crystal; symmetry; lab value; functional; volume [Å³ per atom]
TaAlPb2O6; P4/mmm, tetragonal; -; PBE; 12.6
simple cubic Ge; -; Ge (Fd-3m): volume 22.63 Å³/atom (diffraction); rSCAN; 19.2